First-principles data

Within DFT (LDA), ZnSnO2 [P4mm] is found to have a mean electron effective mass of 0.47 m_e.

Within DFT (r2SCAN), MnTi2O4 spinel is found to have a volume of 11.2 Å³/atom.

Y4Pd4AlBi [P4/m] was studied in revTPSS, where its density of states within about 0.2 eV of the Fermi level equals 0.573 states/eV per atom.

In2O (indium suboxide) [Pn-3m] was studied in PET-OMAD-S (machine-learned potential) (remark: without LO-TO splitting), where its highest zone-center phonon frequency equals 326 cm-1.

Within r2SCAN+rVV10, GeVCSn [R3m] (remark: doubtful: it includes the strain energy of another functional's geometry) is found to have a formation energy of 0.42 eV/atom.

Within rSCAN, Na2PdC2 [P-3m1] is found to have a volume of 17.8 Å³/atom.

Within PBE+D3(BJ), YTeCl [P6_3mc] (constrained to the BiTeCl lattice) (remark: without LO-TO splitting) is found to have a highest zone-center phonon frequency of 223 cm-1.

BiGa3Al2N6 [P3m1] was studied in DFT-PBE, where its volume equals 12.6 Å³/atom.

Within DFT-PBE, GePb4 [R-3m] is found to have a volume of 39.8 Å³/atom.

Within DFT (LDA), MnCo2 [P-3m1] (at 7.5 GPa) is found to have a lowest optical phonon at the zone centre (negative if imaginary) of 138.7 cm⁻¹.

Within SevenNet-0 (machine-learned potential), sperrylite (platinum diarsenide) is found to have a volume of 18.5 Å³/atom. Experiment gives it a volume of 17.70 Å³/atom (diffraction).

Al2NP [P3m1] ((0001) biaxial strain, ε = -1%) was studied in SevenNet-l3i5 (machine-learned potential), where its energy relative to the unstrained cell equals 1.945 meV/atom and its mean in-plane stress, positive in tension equals -2.159 GPa.